Calculated properties

Compound, Space group, Case, Functional, Remark, Result, experimental value
CdCl2-type NiCl₂, -, -, PBE+D3(BJ), -, largest spin moment on one atom 1.444 μB, ordered moment 2.11 μB (for Ni)
SiGe, No. 156, -, Tersoff (force field), -, volume 21.3 Å³ per atom, -
Na6CoSi2O8, P-1, -, PBE+U, -, volume 13.6 Å³ per atom, -
Pt₄GeSi, No. 12, -, PBEsol, -, lattice constant a 7.262 Å; lattice constant b 3.936 Å; lattice constant c 7.262 Å; density 15.44 g/cm³; mean distance to the nearest neighbour 2.453 Å; β of the conventional cell 114.0 °, -
Ba₂AlTaO₆, No. 225, -, vdW-DF-C09, -, lowest optical phonon at the zone centre (negative if imaginary) 143.6 cm⁻¹, -
Ta₂W₃N₅, No. 8, "biaxial ε_∥ = +3%, (010) plane", r²SCAN, doubtful, energy relative to the unstrained cell 44.52 meV/atom, -
TaMo₃N₄, No. 10, +2.25% strain applied along the [001] axis, PBE, -, volume 10.4 Å³ per atom, -
WMoSe4, -, sheet, r²SCAN, -, ionization energy 5.21 eV, -
Si₇Ge, No. 215, -, PBEsol, -, volume 20.4 Å³ per atom, -
SnTeO₄, No. 65, -, SevenNet-0 (machine-learned potential), -, volume 13.6 Å³ per atom, -
MgCl₂, No. 136, "biaxial ε_∥ = -2%, (001) plane", SCAN, -, "hole mass (harmonic mean over directions) 1.401 m_e; energy relative to the unstrained cell 4.644 meV/atom; mean in-plane stress, positive in tension -1.688 GPa", -
VAu₄, No. 87, "biaxial ε_∥ = +1.2%, (110) plane", PBE, -, magnetic moment 0.41 μB per atom, "unstrained VAu4 (Ni4Mo type, I4/m): saturation moment per atom 0.184 μB"
GeSe, -, 2D sheet, PBEsol, -, lattice constant a 3.941 Å; lattice constant b 4.071 Å; mean distance to the nearest neighbour 2.505 Å; height between the outermost atoms 2.641 Å, -
HfPdSe₄, No. 10, -, LDA, -, density of states within about 0.2 eV of the Fermi level 0.287 states/eV per atom, -
Cu₂In₂S₃Se, No. 5, +0.5% strain applied along the [010] axis, PBE, doubtful: the gap is so narrow that the bands may be crossed or inverted, calculated smallest direct gap 0.049 eV, "CuInSe0.5S1.5 (alloy, I-42d): band gap 1.33 eV (film, 295 K, optical transmission)"
Mg₂SnSiO₆, No. 146, +2.4% strain applied along the [0001] axis, PBE, -, lowest optical phonon at the zone centre (negative if imaginary) 183.4 cm⁻¹; mean electronic relative permittivity 3.566; long-wavelength refractive index (mean over directions) 1.889; birefringence (extraordinary less ordinary index) -0.100, -
Ca₅ZnO₆, No. 38, -, HSE06, -, calculated band gap 3.47 eV, -
tetragonal HfO₂, -, "biaxial ε_∥ = +1%, (001) plane", rVV10, -, "energy relative to the unstrained cell 3.709 meV/atom; mean in-plane stress, positive in tension 5.403 GPa", -
Ba₂TiTaO₆, No. 123, -, WC, -, density of states within about 0.2 eV of the Fermi level 0.215 states/eV per atom, -
WMoS2Se2, Cm, -, r²SCAN+D3(BJ), without LO-TO splitting, highest zone-center phonon 436 cm⁻¹, -
InSn, P63/mmc, -0.5% biaxial strain in the (11-20) plane, PBEsol, -, "energy relative to the unstrained cell 0.188 meV/atom; mean in-plane stress, positive in tension -0.205 GPa", -
Hf₂Ag, No. 139, 1.5 GPa, PET-OMat-S (machine-learned potential), -, lowest optical phonon at the zone centre (negative if imaginary) 103.6 cm⁻¹, -
AgInPt₃O₈, No. 160, -, MACE-MPA-0+D3(BJ) (machine-learned potential), -, bulk modulus 120 GPa, -
RbCuFeF₆, No. 15, -, PBE+U, -, volume 16.1 Å³ per atom, -
Ni₃Cu₃Sn₂, No. 6, +1% strain applied along the [100] axis, PBEsol, -, volume 13.1 Å³ per atom, -
NbW₂MoSi₈, No. 10, -, SCAN, -, density of states within about 0.4 eV of the Fermi level 0.223 states/eV per atom, -
Pb₂ZrHfO₆, No. 25, "(001)-plane biaxial strain: +2%, cell clamped out of plane", r²SCAN, -, calculated band gap 2.59 eV, -
AlIn2GaS6, R3, -, PBE+D3, -, hole mass (harmonic mean over directions) 0.647 m_e, -
Hf₃WO₈, No. 47, -, vdW-DF-cx, doubtful: it includes the strain energy of another functional's geometry, formation energy -3.25 eV per atom, -
NbW2CN2, P3m1, -, PBE, doubtful: it includes the strain energy of another functional's geometry, formation energy -0.11 eV per atom, -
Cs4SnWCl12, P4/mmm, -, PET-MAD-S 1.6 (machine-learned potential), -, lowest optical phonon at the zone centre (negative if imaginary) 40.91 cm⁻¹, -
Sn₃Ge₃Si₄, No. 44, -, PBE, -, lattice constant a 4.142 Å; lattice constant b 4.172 Å; lattice constant c 29.76 Å; density 4.433 g/cm³; mean distance to the nearest neighbour 2.512 Å, -